First-principles data

1. zirconium dodecaboride [Fm-3m, #225]: revPBE formation energy from the elements -0.22 eV/atom
2. barium copper sulfur fluoride [P4/nmm, #129]: revPBE+D3 cell volume per atom 18.5 Å³/atom
3. awaruite (FeNi3): OFR2 cell parameter a 3.495 Å [experimental value: a = 3.545 Å (diffraction)]
4. hexagonal yttrium indium oxide [P6_3cm, #185]: HSEsol cell parameter a 6.230 Å, c-axis length 12.146 Å [experimental value: a = 6.26, c = 12.249 Å (diffraction)]
5. TiOBr [Pmmn]: SCAN (remark: in its own antiferromagnetic order) magnetization M 0.00 μB per atom
6. A-type cerium(III) oxide: B3LYP cell parameter a 3.895 Å, c-axis length 6.222 Å [experimental value: a = 3.89 Å (hP5)]
7. L12 FePd3: RPBE cell parameter a 3.927 Å [experimental value: a = 3.854 Å (AuCu3 type, 296 K, partially ordered, 12% Pd on Fe sites, X-ray powder diffraction)]
8. Bi2CdS4 [C2/m]: vdW-DF2 calculated minimum direct band gap 1.44 eV